Within r²SCAN+rVV10, chalcopyrite copper gallium ditelluride is found to have a hole effective mass in the ab plane of 0.43 m₀ and a mh* (∥ c) of 0.42 m₀. Experimentally, CuGaTe2 (I-42d) has a hole mass of 0.65 m_e (powder, doped, 300 K, density-of-states mass from measured Seebeck and Hall data). Cr3NiO6 (R3, rhombohedral) was studied in r²SCAN+U, where its hole effective mass in the ab plane equals 17 m₀ and its mh* (∥ c) equals 14 m₀. Within r²SCAN+rVV10, C12H8Br2N4Ni (Fdd2, orthorhombic) is found to have a mh* (∥ c) of 0.40 m₀. Within r²SCAN+rVV10, C11H10N2O4 (P-1, triclinic) is found to have a valence-band hole effective mass at an angle of 5° to a of 2.6 m₀, a hole effective mass mh* at 11° from the (001) normal of 17 m₀ and a hole mass 10° off the (010) normal of 26 m₀. Sc7BBr12 (R-3, rhombohedral) was studied in r²SCAN+rVV10, where its hole effective mass in the ab plane equals 15 m₀ and its mh* (∥ c) equals 1.4 m₀. Within r²SCAN+rVV10, InRbICl (R3m, rhombohedral) is found to have a hole effective mass in the ab plane of 4.2 m₀ and a mh* (∥ c) of 0.78 m₀. Fr5AgO2Te (P4/mmm) was studied in r²SCAN+rVV10, where its hole effective mass in the ab plane equals 1.2 m₀. Within r2SCAN, tetragonal sodium tantalum oxide (P4/mbm, tetragonal) is found to have a hole effective mass in the ab plane of 2.8 m₀ and a mh* (∥ c) of 1.1 m₀. CoCsS2 (C2/m, monoclinic) was studied in r²SCAN+rVV10, where its hole effective mass along the b axis equals 1.1 m₀ and its effective hole mass along a direction tilted 2° from the c axis equals 4.1 m₀. Within r2SCAN, MgRb3H5 (I4/mcm, tetragonal) is found to have a hole effective mass in the ab plane of 1.5 m₀ and a mh* (∥ c) of 1.3 m₀. Ca2ZnO2Br2 (I4/mmm) was studied in r²SCAN+rVV10, where its hole effective mass in the ab plane equals 0.48 m₀. VSO4F (P-1, triclinic) was studied in r²SCAN+U, where its hole mass along an axis tilted 9° from [1−11] equals 2.2 m₀, its hole mass along an axis tilted 31° from [110] equals 3.1 m₀ and its hole mass along an axis tilted 11° from [1−1−1] equals 10 m₀. TlAuPSe2S (C2/m) was studied in r²SCAN+rVV10, where its hole effective mass along the b axis equals 0.50 m₀, its hole mass along an axis tilted 18° from [101] equals 0.78 m₀ and its hole mass along an axis tilted 6° from [10−1] equals 5.5 m₀. Within r2SCAN, WTaRbO6 (Ima2, orthorhombic) is found to have a hole effective mass along [100] of 1.4 m₀, a hole effective mass along the b axis of 3.8 m₀ and a mh* (∥ c) of 7.0 m₀. NpSCl (Pmmn, orthorhombic) was studied in r²SCAN+rVV10, where its hole effective mass along [100] equals 3.3 m₀, its mh* (∥ c) equals 4.9 m₀ and its hole effective mass along the b axis equals 5.9 m₀. Lu2CBr2 (P-3m1) was studied in r²SCAN+rVV10, where its hole effective mass in the ab plane equals 1.1 m₀ and its mh* (∥ c) equals 18 m₀. Within r2SCAN, Ir2ZrHfSb2 (Pm, monoclinic) is found to have a hole effective mass along the b axis of 0.52 m₀, an effective hole mass along a direction tilted 7° from the c axis of 0.56 m₀ and an effective mass of holes at 7° to the bc-plane normal of 0.59 m₀. Within r²SCAN+rVV10, C6H6BrCdNO3 (P-1, triclinic) is found to have a hole effective mass along the b axis of 2.7 m₀, a hole effective mass mh* at 8° from the (001) normal of 6.2 m₀ and an effective mass of holes at 2° to the bc-plane normal of 24 m₀. Within r2SCAN, Sr3AlSbO7 (I4mm) is found to have a hole effective mass in the ab plane of 0.93 m₀. RbVBrCl4 (C2/m) was studied in r²SCAN+U+rVV10, where its effective hole mass along a direction tilted 2° from the c axis equals 9.5 m₀ and its hole effective mass along the b axis equals 11 m₀. Within r²SCAN+rVV10, C10H12La2O16 (P2_1/c, monoclinic) is found to have an effective mass of holes at 5° to the bc-plane normal of 4.2 m₀, a hole effective mass along the b axis of 17 m₀ and an effective hole mass along a direction tilted 5° from the c axis of 37 m₀. C26H16N6 (P-1, triclinic) was studied in r²SCAN+rVV10, where its hole mass along an axis tilted 4° from [011] equals 2.5 m₀ and its hole mass along an axis tilted 3° from [110] equals 19 m₀. Fe2PbKI8 (P1, triclinic) was studied in r²SCAN+U+rVV10, where its hole mass along an axis tilted 27° from [011] equals 4.2 m₀, its hole mass along an axis tilted 21° from [101] equals 7.0 m₀ and its hole mass along an axis tilted 16° from [11−1] equals 19 m₀. Within r²SCAN+rVV10, SnIn2ZnCl6 (P1, triclinic) is found to have an effective hole mass along a direction tilted 7° from the c axis of 1.2 m₀, a hole mass 7° off the (010) normal of 2.6 m₀ and an effective mass of holes at 11° to the bc-plane normal of 6.7 m₀. PuNp2K3S6 (C2/m, monoclinic) was studied in r²SCAN+rVV10, where its hole effective mass along the b axis equals 1.2 m₀ and its hole effective mass along [100] equals 1.9 m₀. RbGdCl4 (P2/c) was studied in r²SCAN+rVV10, where its hole mass along an axis tilted 18° from [101] equals 2.5 m₀, its hole effective mass along the b axis equals 4.2 m₀ and its hole mass along an axis tilted 17° from [10−1] equals 6.8 m₀. Within r2SCAN, Na7O2Br3 (I4/mmm, tetragonal) is found to have a hole effective mass in the ab plane of 4.3 m₀. Within r²SCAN+U+rVV10, NiKAsCl6 (P312, trigonal) is found to have a hole effective mass in the ab plane of 13 m₀ and a mh* (∥ c) of 8.3 m₀. VMgN2 (P2/c, monoclinic) was studied in r2SCAN, where its effective hole mass along a direction tilted 4° from the c axis equals 0.50 m₀, its hole effective mass along the b axis equals 2.4 m₀ and its effective mass of holes at 4° to the bc-plane normal equals 3.1 m₀. Within r2SCAN, VAgCaO4 (P2_1/m, monoclinic) is found to have a hole effective mass along the b axis of 3.0 m₀, a mh* (∥ c) of 4.7 m₀ and a mh* normal to the bc plane of 34 m₀. Within r²SCAN+rVV10, Rb2Pm2US6 (C2/m) is found to have a hole effective mass along the b axis of 40 m₀. GdYO2(OH)2 (Pm) was studied in r2SCAN, where its hole effective mass along [100] equals 1.2 m₀, its hole effective mass along the b axis equals 1.6 m₀ and its mh* (⊥ ab plane) equals 14 m₀.